RuIrO₄ [P4̄2₁m], substitutional bismuth impurity at the ruthenium site, 1 in 4 by DFT-PBEsol → DOS near EF (about ±0.4 eV) 0.545 states/eV per atom
RuO2 [P42/mnm], (001) surface, 4.6 Å film by r²SCAN+rVV10 → DOS near EF (about ±0.2 eV) 0.551 states/eV per atom
Mg4S3Te [P3m1], (11-20) surface, 4.2 Å film by DFT-PBEsol → average distance from each atom to its closest neighbor 2.444 Å, slab thickness d between the centres of the outermost atoms 2.939 Å, minimum interatomic distance 2.329 Å
Nb₃Mo₄(001) surface [C2/m], 14.2 Å film by PBE+rVV10L → vacuum work function 3.74 eV
anti-CdI2-type Ta₂C(101̄0) surface, 16.1 Å film by DFT-PBEsol → average distance from each atom to its closest neighbor 2.154 Å, slab thickness d between the centres of the outermost atoms 14.73 Å, minimum interatomic distance 2.087 Å
Pd4SiGe3 [I4mm] by PW91 → calculated energy gap 0.00 eV
pyrite-type OsS₂ [Pa3̄], substitutional tantalum impurity at the osmium site, 25% Ta by DFT-HSE06 → calculated HOMO-LUMO gap 0.000 eV
Zn₂SSe [P4̄m2], neutral vacant zinc site, 32-atom cell by DFT-PBEsol (remark: doubtful: the moment doesn't fit the electron count, so bands are partly filled on this k-mesh) → total spin moment per cell 0.881 Bohr magnetons, largest on-site spin moment 0.116 Bohr magnetons
Ga₃Al₂P₃As₂(112̄0) surface [R3m], 5.8 Å film by DFT-PBE → conduction band minimum below the vacuum level 5.12 eV
NaSbSeTe(112̄0) surface [R3m], 10.6 Å film by HSE06@PBE → calculated energy gap 1.24 eV
InGa₂N₃ [P3m1], neutral vacant nitrogen site (site 2 of 6), 36-atom cell by DFT-r2SCAN → calculated widest band gap in the vicinity of the Fermi level 1.088 eV, calculated HOMO-LUMO gap 0.000 eV
Al₂NP [R3m] by vdW-DF (remark: doubtful: it includes the strain energy of another functional's geometry) → ΔEf -0.86 eV per atom
Ag, thin film exposing the (0001) face, about 10 Å thick, with Al for the outermost Ag by DFT-PBEsol → average distance from each atom to its closest neighbor 2.805 Å, vertical distance between the top and bottom atoms 6.940 Å, shortest interatomic distance between a substituted site and the remainder of the film 2.805 Å
Ca₂N(112̄0) surface [R3̄m], 3.6 Å film by WC → vacuum work function 0.78 eV [experiment: Ca2N (R-3m): work function = 2.6 eV (photoemission)]
In₃Se₂S [Cm] by HSE06@PBE → calculated minimum direct band gap 1.187 eV
InAs, thin film exposing the (110) face, about 13 Å thick, with Sb for the outermost As by DFT-HSE06 → calculated energy gap 0.97 eV